{"formula": "rhombohedral TiBaO3", "xc": "rigid-ion Morse (force field)", "remark": "doubtful", "atomic volume [Å³/atom]": 12.8, "observed": "volume 12.83 Å³/atom (diffraction)"}